Calculated properties

crystal	symmetry	system	method	remark	result	observed
BaCaBi	I4/mmm	-	SevenNet-0 (machine-learned potential)	-	B0 18 GPa	-
antimony telluride	R-3m	at 2 GPa	PBE+D3(BJ)	-	unit cell dimension a 4.220 Å; lattice parameter c 29.33 Å; crystal density 6.897 g/cm^3; mean nearest-neighbour distance 3.011 Å; shortest Sb–X distance (X in the first shell) 2.984 Å; d_max from Sb to its first coordination shell 3.116 Å	Sb2Te3 (R-3m) at ambient pressure: density = 6.57 g/cm³; Sb2Te3 (tetradymite type, R-3m) at ambient pressure: a = 4.25, c = 30.4 Å (hexagonal axes)
PbFCl-type yttrium oxychloride	-	+2.25% shear strain between [001] and [100]	LDA	-	calculated smallest direct gap 4.709 eV	-
InGa5P3As3	Cm	-0.75% biaxial strain in the (001) plane	PBEsol	-	hole effective mass (harmonic mean over directions) 0.157 m_e; E_strain 1.175 meV per atom; mean in-plane stress σ∥ (positive = tensile) -1.052 GPa	-
Co2PtNiSi4	Pm	-1.5% biaxial strain in the (001) plane, other dimensions held	r2SCAN	-	near-Fermi-level density of states (DOS, window half-width ≈ 0.2 eV) 0.219 states/eV per atom	-
ordered Ga0.25Al0.75N	P-4m2	-3.6% biaxial strain in the (110) plane	r2SCAN	without LO-TO splitting	ω_max(Γ) 859 cm-1	-
Cs2TiF6	P-3m1	+0.75% biaxial strain in the (0001) plane	PBEsol	-	unit cell dimension a 6.197 Å; lattice parameter c 4.962 Å; crystal density 4.304 g/cm^3; mean nearest-neighbour distance 2.158 Å; shortest Cs–X distance (X in the first shell) 3.136 Å; d_max from Cs to its first coordination shell 3.237 Å	unstrained Cs2TiF6 (P-3m1): a = 6.213, c = 5.004 Å (295 K, diffraction), density = 4.1 g/cm³
MoTi2C2Si	P-6m2	-	PET-OMat-S (machine-learned potential)	-	B0 206 GPa	-
carbon dioxide	R32	-	HSE06	-	calculated smallest direct gap 8.279 eV	-
tin dioxide	P3221	-	r2SCAN	-	V/N 16.7 A^3/atom	SnO2 (P42/mnm): volume = 11.92 Å³/atom (diffraction)
InGaAlN3	Cm	+1.2% uniaxial strain along [100]	PBE	-	unit cell dimension a 12.38 Å; lattice parameter b 3.280 Å; lattice parameter c 7.776 Å; crystal density 5.517 g/cm^3; mean nearest-neighbour distance 1.967 Å; shortest Al–X distance (X in the first shell) 1.902 Å	-
Zr5C2N3	R-3m	-	PET-MAD-S 1.6 (machine-learned potential)	-	V/N 12.5 A^3/atom	-